Simulation summary

| formula | space group | case | method | atomic volume [Å³/atom] | experiment |
|---|---|---|---|---|---|
| Co2AlGe2 | P-3m1 | -2% biaxial strain in the (0001) plane | PET-OMat-S (machine-learned potential) | 13.3 | - |
| SrNiF6 | R-3m | - | MACE-MPA-0+D3(BJ) (machine-learned potential) | 12.8 | volume 12.02 Å³/atom (diffraction) |
| B20 NiSi | P213 | - | PET-OMAD-S (machine-learned potential) | 11.2 | NiSi (Pnma): volume 12.10 Å³/atom (diffraction) |
| CuPt | Pmma | - | HISS | 13.5 | - |
| Hf4InPC2 | P-6m2 | - | DFT-PBEsol | 16.0 | - |
| BaCN2 | C2/m | - | BLYP | 21.7 | - |
| HfZr3C2N2 | Cmmm | - | r²SCAN+SOC | 12.4 | - |
| In2S | P-3m1 | - | hybrid DFT (HSE06) | 26.2 | - |
| NaBaAs | F-43m | - | r²SCAN+SOC | 35.0 | - |
| Ti2IrAl3 | R-3m | - | SevenNet-0 (machine-learned potential) | 15.6 | - |
| In6P3As2Sb | P3m1 | - | DFT (r2SCAN) | 28.2 | - |
| RbIF | I4/mmm | - | MS-PBEl | 33.8 | - |
| Ti2WPd | P4/mmm | - | DFT-PBEsol | 15.4 | - |
| Rb2Ca2PAs | P4mm | - | DFT (r2SCAN) | 34.1 | - |
| Na2InSbBr6 | R3 | - | DFT (r2SCAN) | 33.5 | - |
| MgS2 | Pnnm | - | DFT-PBEsol | 19.1 | - |
| ordered Sn0.25Si0.5Ge0.25 | Cm | - | PET-MAD-S 1.6 (machine-learned potential) | 24.2 | - |
| LiHfIrSi | F-43m | - | vdW-DF-cx | 14.6 | - |
| Cs5H3F2 | C2/m | - | DFT (r2SCAN) | 29.8 | - |
| CoTeI | Pmmn | under an applied pressure of 1 GPa | r²SCAN+rVV10 | 25.3 | - |
| Sr4Te2BrCl3 | Cm | - | DFT-PBEsol | 31.7 | - |
| NiTe2 | Pnnm | - | PET-OMat-S (machine-learned potential) | 22.7 | NiTe2 (P-3m1): volume 22.94 Å³/atom (diffraction) |
| AgBi3S6 | P-1 | - | PET-OMat-S (machine-learned potential) | 25.4 | - |
| W4AuSnC2 | P-6m2 | - | rVV10 | 15.0 | - |